Compound	Space group	System	experiment	Theory	Remark	Result
Zr$_2$Co	No. 140	-	volume 18.62 Å³/atom (diffraction)	MACE-MPA-0 (a learned potential that was trained on PBE), at its own relaxed structure and not DFT's	-	cell volume per atom 18.5 A^3/atom
marcasite-type FeSe2	Pnnm	-	-	BLYP	-	net magnetization 0.00 μB per atom
tetragonal CeC2	I4/mmm	-	volume 16.21 Å³/atom (diffraction)	PBE	-	cell volume per atom 15.0 A^3/atom
monoclinic TlGaSe$_2$	No. 15	-	-	LDA	-	ΔH$_f$ -0.51 eV atom⁻¹
cubic Laves phase CeAl$_2$	-	-	a = 8.059 Å (Cu2Mg type)	vdW-DF2	-	lattice parameter a 8.124 Å
RbBiGeS4	P21/c	on the r2SCAN+rVV10 structure	RbBiGeS4 (monoclinic): band gap 2.23 eV	r²SCANh	-	calculated band gap 2.65 eV
Ba2V4Te3O18	C2/c	-	-	r²SCANh	-	lattice parameter a 19.829 Å; unit-cell edge length b 5.680 Å; lattice constant c 14.797 Å; unit cell parameter beta 99.11 °
rock-salt SrS	No. 225	-	zone-centre TO phonon 194 cm⁻¹ (NaCl type)	r²SCAN	without LO-TO splitting	maximum zone-center phonon frequency (no LO-TO splitting) 184 cm-1